Calculated properties

With r²SCAN, we obtain for SiC2N4 in Pn-3m (+3.6% biaxial strain in the (111) plane) an atomic volume of 20.1 Å^3/atom. Calculations on Hf3Mo2C2N3 in R3m with HSE06 yield a mean density of states in a window of roughly ±0.2 eV centred on EF of 0.327 states/eV per atom. With LDA, we obtain for C2H6Cd in P21/c (on the lattice of C2H6Zn) a theoretical energy band gap of 3.51 eV. Calculations on HgGaSbSe in R3m with SevenNet-l3i5 (machine-learned potential) yield an atomic volume of 30.3 Å^3/atom. Calculations on NiSn4 in P3121 (on the lattice of IrSn4) with r2SCAN+rVV10 yield a mean density of states in a window of roughly ±0.4 eV centred on EF of 0.420 states/eV per atom. With HSE06, we obtain for AgZnGaS3 in Cm (+1% biaxial strain in the (001) plane) a lattice parameter a of 13.12 Å, a unit-cell parameter b of 3.860 Å, a cell parameter along the c axis of 5.628 Å, a crystallographic density Dx of 4.397 g/cm3, an average distance from each atom to its closest neighbor of 2.330 Å and a shortest bond length from Zn to its first coordination sphere of 2.312 Å. With r2SCAN+D3(BJ), we obtain for C6HBr2N3O6 in C2 (at 1.5 GPa) a lattice parameter a of 9.896 Å, a unit-cell parameter b of 7.880 Å, a cell parameter along the c axis of 6.050 Å, a crystallographic density Dx of 2.672 g/cm3, an average distance from each atom to its closest neighbor of 1.322 Å and a shortest bond length from C to its first coordination sphere of 1.079 Å. When C6HBr2N3O6 (C2) is measured, a = 10.404, b = 8.095, c = 6.319 Å (296.2 K, X-ray diffraction, on the paper's own axes). With HSE03+SOC, we obtain for Au2PdSn4 in R-3m an atomic volume of 22.9 Å^3/atom. With r²SCAN, we obtain for a 2D sheet of PbI2 (lead iodide) (-1% biaxial strain in its plane) an IP of 6.65 eV. With BEEF-vdW, we obtain for Ti3Co3RuAl in C2221 (+6.75% shear strain between [100] and [010]) a magnetization M of 0.24 Bohr magnetons per atom. Calculations on VMoS2Te2 in R3m with r2SCAN+D3(BJ) yield a crystallographic density Dx of 6.013 g/cm3, an average distance from each atom to its closest neighbor of 2.495 Å, a lattice parameter a of 3.371 Å, a cell parameter along the c axis of 39.25 Å and a mean bond length between the V site and its 6 nearest neighbours of 2.525 Å. Calculations on BaCu4Se3 in Cmcm (+3% biaxial strain in the (100) plane, other dimensions held) with HSE06 yield a theoretical minimum direct band gap of 0.795 eV.